Computed values

* C2H12N12O4 [C2/c], at 4 GPa: r2SCAN+D4 theoretical E_gap 2.18 eV
* fergusonite NbGdO4: DFT (PBEsol) cell length a 7.051 Å, b 11.03 Å, c-axis length 5.082 Å, ρ 6.996 g/cm3, ⟨dNN⟩ 1.958 Å, cell angle beta (conventional cell) 131.0 degrees; vs experiment: b = 11.09 Å (diffraction, on the paper's own axes)
* tetragonal In3Mn2 [P4/m], on the lattice of Ti2In3: MACE-MPA-0 (machine-learned potential) elastic stiffness coefficient c44 16.51 GPa, polycrystalline Poisson's ratio ν (Hill average) 0.354, longitudinal acoustic velocity (polycrystalline average) 3.172 km/s, S-wave velocity of the polycrystalline material 1.507 km/s, elastic Debye temperature θD 186.2 K
* monoclinic Li3SbO4 [C2/m]: MACE-MPA-0+D3(BJ) (machine-learned potential) Voigt–Reuss–Hill shear modulus 47.35 GPa, modulus of elasticity (Hill average) 123.7 GPa, polycrystalline Poisson's ratio ν (Hill average) 0.306, longitudinal acoustic velocity (polycrystalline average) 6.085 km/s, S-wave velocity of the polycrystalline material 3.214 km/s, elastic Debye temperature θD 507.7 K
* Ta5W4 [I4/mmm]: r2SCAN meta-GGA volume per atom 17.0 A^3/atom
* cristobalite-type GeO2 [P41212], -1.6% uniaxial strain along [110]: GW (G0W0@PBEsol) theoretical E_gap 6.00 eV; vs experiment: unstrained GeO2 (rutile, P42/mnm): band gap = 4.68 eV (10 K, optical absorption)
* NbCr3C4 [Pm-3m], -1% biaxial strain in the (001) plane: DFT (PBEsol) energy relative to the unstrained structure 3.415 meV per atom, mean in-plane normal stress in the tension-positive convention -5.351 GPa
* tetragonal GaAl2CuMn2 [I4/mmm]: PET-OMat-S (machine-learned potential) bulk elastic modulus 131 GPa